Simulation summary

According to HSE06, a neutral Br interstitial in Cs<sub>2</sub>SrMnBr<sub>6</sub> (P-3m1, no. 164) (30-atom cell, from the pure elements) (remark: doubtful: it includes the strain energy of another functional's geometry) has a defect formation energy of 0.61 eV. According to PBEsol, F substituting for O (4-fold site) in RbFeS2O8 (P-3) (1 in 24) (remark: not the ground state) has a substitution energy E<sub>sub</sub> of -0.41 eV. According to HSE06, a Zr atom occupying a Pt lattice site in Sn<sub>3</sub>PtS<sub>3</sub>Se<sub>5</sub> (P3m1, no. 156) (1 in 4) has a calculated width of the largest electronic gap close to E<sub>F</sub> of 1.209 eV and a calculated HOMO-LUMO energy gap ΔE<sub>HL</sub> of 1.209 eV. According to HSE06, HfZr<sub>4</sub>C<sub>4</sub>N(110) (I4/mmm, no. 139) (7.0 Å film) has a calculated energy band gap of 0.00 eV. According to r2SCAN+rVV10, a Ga atom occupying an In lattice site in Ge<sub>2</sub>BiInTe<sub>5</sub> (P3m1, no. 156) (1 in 4) has an a-axis lattice constant of 4.211 Å, a length of lattice vector c of 17.54 Å, an average distance from the impurity site to the 6 nearest atoms of 2.945 Å and a change in cell volume per atom of -0.916 %. According to r2SCAN+rVV10, a N atom occupying an O lattice site (site 3 of 3) in Na<sub>2</sub>TeO<sub>3</sub> (P2<sub>1</sub>/c, no. 14) (1 in 24) has a substitution energy E<sub>sub</sub> of 5.05 eV. At the r2SCAN level, Ba<sub>2</sub>SrIn<sub>2</sub>P<sub>4</sub> (C2/m, no. 12) shows a cell volume per atom of 28.4 Å³ per atom. According to PBEsol, a Lu atom occupying a Nd lattice site in NdGa<sub>6</sub> (P4/nbm, no. 125) (1 in 4) has a substitution energy E<sub>sub</sub> of 0.59 eV. At the r2SCAN level, a S atom occupying a Cl lattice site (site 2 of 2) in Fr<sub>2</sub>AsCl<sub>5</sub> (I4mm, no. 107) (1 in 20) shows a net spin magnetization integrated over the cell of 1 μB and a maximum site-projected spin moment of 0.222 μB. According to HSE12s, GaAsO<sub>4</sub>(110) (C222<sub>1</sub>, no. 20) (10.0 Å film) has a calculated E<sub>g</sub>^dir of 5.289 eV. According to r2SCAN+SOC, LaTaGe(100) (P4/nmm, no. 129) (10.1 Å film) (remark: doubtful: it includes the strain energy of another functional's geometry) has a surface energy of 1.56 J m-2. According to r2SCAN+SOC, Mo substituting for Nb in WC-type NbN (P-6m2) (1 in 18) has a DOS within ~0.4 eV of E<sub>F</sub> of 0.086 states/eV per atom. At the v2-sregTM level, TiMn4Sn (F-43m) shows a DOS within ~0.4 eV of E<sub>F</sub> of 1.075 states/eV per atom, a spin polarization ratio near the Fermi energy of 41.68 % and a maximum site-projected spin moment of 0.950 μB. According to BEEF-vdW, a neutral Al vacancy in La<sub>3</sub>FeAl<sub>3</sub>Si<sub>2</sub> (P31m, no. 157) (27-atom cell) has a DOS within ~0.4 eV of E<sub>F</sub> of 0.681 states/eV per atom, a spin polarization ratio near the Fermi energy of -24.47 %, a net spin magnetization integrated over the cell of 2.941 μB and a maximum site-projected spin moment of 1.413 μB. According to rev-vdW-DF2, the (100) surface of ZrSe2 (Pca21) (10.0 Å film) has a CBM depth below vacuum of 3.56 eV. When ZrSe2 (P-3m1) is measured, the electron affinity is 5.02 eV ((001) face, photoemission threshold minus known band gap). At the r2SCAN level, the (110) surface of Cu2SiSeTe2 (Cmc21) (12.1 Å film) shows a surface energy of 0.28 J m-2. At the HSE06 level, Mg<sub>2</sub>Co<sub>3</sub>Ga(10-10) (P6<sub>3</sub>/mmc, no. 194) (4.2 Å film) (remark: doubtful: it includes the strain energy of another functional's geometry) shows a surface energy of 1.48 J m-2. At the r2SCAN level, ordered Mg<sub>0.2</sub>Hg<sub>0.8</sub>Se<sub>0.2</sub>Te<sub>0.8</sub>(100) (Imm2, no. 44) (6.8 Å film) shows a valence band maximum below the vacuum level of 5.09 eV. At the OFR2 level, Ru<sub>2</sub>Co<sub>5</sub>Cu<sub>5</sub> (P3m1, no. 156) (remark: doubtful: it includes the strain energy of another functional's geometry) shows a formation energy of 0.14 eV atom⁻¹. At the HSE06 level, Hf<sub>4</sub>SiN<sub>2</sub> (Cmcm, no. 63) shows a DOS within ~0.4 eV of E<sub>F</sub> of 0.288 states/eV per atom. At the r2SCAN level, TiMo<sub>3</sub>(010) (P2<sub>1</sub>/m, no. 11) (8.8 Å film) shows a DOS within ~0.2 eV of E<sub>F</sub> of 0.778 states/eV per atom. According to MS-B86bl, In<sub>2</sub>Ti<sub>2</sub>O<sub>7</sub>(110) (C2/m, no. 12) (10.4 Å film) has a CBM depth below vacuum of 3.72 eV. According to PBEsol, bismuth incorporated on the iridium sublattice in tetragonal Cs2IrCl4Br2 (I4/mmm) (1 out of 4) has a DOS within ~0.4 eV of E<sub>F</sub> of 0.573 states/eV per atom, a spin polarization ratio near the Fermi energy of -31.03 %, a net spin magnetization integrated over the cell of 3.819 μB and a maximum site-projected spin moment of 0.629 μB. According to PBEsol, MgBeZn<sub>2</sub>Te<sub>4</sub>(11-20) (P3m1, no. 156) (10.6 Å film) has a CBM depth below vacuum of 3.24 eV. At the PBEsol level, Li<sub>3</sub>OsO<sub>4</sub> (C2/m, no. 12) (remark: not the ground state) shows a bulk modulus B<sub>0</sub> of 70 GPa. At the HSE06 level, the (11-20) surface of InAl3N2As2 (P3m1) (5.5 Å film) shows a valence band maximum below the vacuum level of 5.51 eV. According to HSE06, a Cu atom occupying a Ge lattice site in Cr<sub>3</sub>Ge (Pm-3n, no. 223) (1 in 8) (remark: doubtful: it includes the strain energy of another functional's geometry) has a substitution energy E<sub>sub</sub> of 1.77 eV. According to r2SCAN, lacunar spinel V<sub>4</sub>GaSe<sub>8</sub>(001) (F-43m, no. 216) (10.0 Å film) has a magnetic moment of 0.54 μB per atom. According to LDA, an Au atom occupying a Pd lattice site in PtPdNi<sub>3</sub> (C2/m, no. 12) (1 in 6) (remark: doubtful: it includes the strain energy of another functional's geometry) has a substitution energy E<sub>sub</sub> of 0.33 eV. At the PBEsol level, Ni<sub>2</sub>AuGa (Pmma, no. 51) (remark: without LO-TO splitting) shows a maximum zone-center phonon frequency (no LO-TO splitting) of 262 1/cm. At the HSE06 level, the (100) surface of RhCu (I41/amd) (11.1 Å film) shows a calculated energy band gap of 0.00 eV. According to r2SCAN, Co<sub>3</sub>Cu<sub>2</sub>Al<sub>2</sub>(11-20) (R3m, no. 160) (6.5 Å film) has a DOS within ~0.2 eV of E<sub>F</sub> of 0.506 states/eV per atom, a spin polarization ratio near the Fermi energy of -39.40 % and a maximum site-projected spin moment of 2.105 μB.